{"formula": "wulfenite (PbMoO₄)", "sg": "I4₁/a, No. 88", "xc": "hybrid DFT (HSE06)", "calculated E_g^dir [eV]": 4.13}
{"formula": "SrZrO3", "sg": "Pnma", "xc": "rVV10", "calculated E_g^dir [eV]": 3.75}
{"formula": "strontium magnesium tin selenide (SrMgSnSe₄)", "sg": "Fdd2, No. 43", "case": "r2SCAN+rVV10 optimized structure", "xc": "hybrid DFT (HSE06)", "calculated E_g^dir [eV]": 2.85}
{"formula": "Cs2 Ge3 S8 Zn1", "sg": "P2₁/c, No. 14", "xc": "hybrid DFT (HSE06)", "remark": "it relaxed far from the starting structure", "calculated E_g^dir [eV]": 3.41}
{"formula": "FeSi-type OsSi", "xc": "r2SCAN0", "calculated E_g^dir [eV]": 1.98, "experimental value": "band gap = 0.34 eV (cubic FeSi type, 300 K)"}
{"formula": "potassium gallium tin selenide (KGaSnSe₄)", "sg": "I222, No. 23", "case": "r2SCAN+rVV10 optimized structure", "xc": "LAK", "calculated E_g^dir [eV]": 2.30, "experimental value": "KGaSnSe4 (γ, cubic, Pa-3): band gap = 2.1 eV"}
{"formula": "monoclinic Li2ZrO3", "sg": "C2/c", "xc": "PBE0", "calculated E_g^dir [eV]": 6.35, "experimental value": "smallest direct gap = 5.5 eV (powder, UV-vis diffuse reflectance)"}
{"formula": "chalcopyrite CuGaSe₂", "case": "structure from r2SCAN relaxation", "xc": "DD-RSH-CAM with spin-orbit coupling", "calculated E_g^dir [eV]": 1.80, "experimental value": "band gap = 1.7 eV (chalcopyrite, direct)"}
{"formula": "Cu3PS4", "sg": "Pmn21", "case": "on the r2SCAN structure", "xc": "PBE0", "calculated E_g^dir [eV]": 3.04}
{"formula": "β-Ba₂TiO₄", "xc": "vdW-DF-cx", "calculated E_g^dir [eV]": 4.45}
{"formula": "rock-salt SrO", "sg": "Fm-3m", "xc": "DFT (LDA)", "calculated E_g^dir [eV]": 3.16, "experimental value": "smallest direct gap = 5.79 eV (NaCl type, single crystal, 2 K, direct gap at X point)"}
{"formula": "B6 Na3 O13 V1", "sg": "P2₁2₁2₁, No. 19", "case": "structure from r2SCAN relaxation", "xc": "DD-RSH-CAM", "calculated E_g^dir [eV]": 8.07}
{"formula": "Mn1 P1 S3", "sg": "C2/m, No. 12", "case": "r2SCAN+rVV10 optimized structure", "xc": "PBE0", "calculated E_g^dir [eV]": 3.73, "experimental value": "optical gap = 3.0 eV (monoclinic)"}
{"formula": "PbCl2-type SnCl₂", "case": "r2SCAN+rVV10 optimized structure", "xc": "CAM-B3LYP", "calculated E_g^dir [eV]": 6.97, "experimental value": "band gap = 3.9 eV"}
{"formula": "MnGeP2", "sg": "I-42d", "xc": "DFT-PBEsol", "calculated E_g^dir [eV]": 0.30}
{"formula": "Ba2 Cl2 Cu3 O4", "sg": "I4/mmm, No. 139", "xc": "HSEsol", "calculated E_g^dir [eV]": 3.14}